First-principles data

ordered LiNiGe0.5Si0.5 (space group #99) | DFT (r2SCAN) | mass density 4.35 g/cm3 | energy above the convex hull of competing phases 98 meV per atom | cohesive energy 3.85 eV atom⁻¹ | electronic DOS g(EF) 0.38 per eV per atom
Pb1 Sr2 (space group #62) | r2SCAN+rVV10 | V/N 38.3 Å3/atom [lab value: volume 38.47 Å³/atom (diffraction)]
AgSbO3 (space group R-3c) | hybrid DFT (HSE06) | calculated smallest direct band-gap energy Eg,dir 1.05 eV [lab value: AgSbO3 (Fd-3m): band gap 2.3 eV (powder, spectroscopic ellipsometry)]
Na2 O3 Sn2 (space group #155) | hybrid DFT (HSE06) | calculated Eg 2.26 eV
LiLaS2 (space group R-3m) | r2SCAN+rVV10 | net magnetic moment μ 0.00 Bohr magnetons per atom
Ga1 Ge1 P1 Sr2 (space group #11) | r2SCAN+rVV10 | frequency of the lowest Γ-point optical mode 60 cm^-1 | maximum zone-center phonon frequency with LO-TO splitting 390 cm^-1
Cs1 Lu1 O2 (space group #122), gap: HSE06, wavelength: 589, thickness: 500 | r2SCAN with independent particles and HSE06's gap, at 589 nm | refractive index at 589 nm (for photon energies below the direct gap) 1.81 | double refraction at 589 nm (if that is longer than the direct-gap wavelength) 0.019
As4 Be1 Cd1 Si2 (space group #82) | DFT (r2SCAN) | clamped-ion dielectric permittivity ε(∞) 10.67
H1 In1 S2 (space group #160) | DFT (r2SCAN) | formation enthalpy -0.49 eV atom⁻¹
Mg1 Sb2 Si1 (space group #122) | DFT (r2SCAN) | V/N 30.2 Å3/atom
B1 N2 Sm1 (space group #166) | DFT (r2SCAN) | formation enthalpy -1.50 eV atom⁻¹
Ga1 Ni1 Si1 (space group #216) | DFT (r2SCAN) | calculated Eg 0.00 eV
Mo2 O8 Pb1 Tl2 (space group #166) | r2SCAN+rVV10 | formation enthalpy -1.80 eV atom⁻¹
Ag1 B4 Li2 Ti1 (space group #187) | r2SCAN+rVV10 | net magnetic moment μ 0.00 Bohr magnetons per atom
Ba3 N1 Pd1 (space group #63) | DFT-PBEsol | mass density 6.13 g/cm3 | electronic DOS g(EF) 0.75 per eV per atom
I1 N1 O5 (space group #8) | hybrid DFT (HSE06) | calculated Eg 3.55 eV